formula, space group, case, functional, volume [Å³ per atom], observed
rhombohedral KLaS2, "R-3m, rhombohedral", -, PET-OMat-S (machine-learned potential), 29, "volume = 28.79 Å³/atom (300 K, diffraction)"
orthorhombic SrLaIr4Ge4, "Cmmm, orthorhombic", -, PBEsol, 18, -
tetragonal ordered Ga0.5Al0.5P, "I-42d, tetragonal", -, r2SCAN, 20, -
triclinic MgGa2SeSTe2, "P1, triclinic", -, PBEsol+D3(BJ), 26, -
tetragonal MgAuZn2Se4, "I-42m, tetragonal", +1.2% biaxial strain in the (001) plane, PET-OMAD-S (machine-learned potential), 24, -
trigonal BaMgAg2In2, "P-3m1, trigonal", -, r2SCAN+SOC, 27, -
rhombohedral InAl4P4Sb, "R3m, rhombohedral", -, GFN1-xTB (tight binding), 23, -
InGa4Sb5, Imm2, -, r2SCAN, 30, -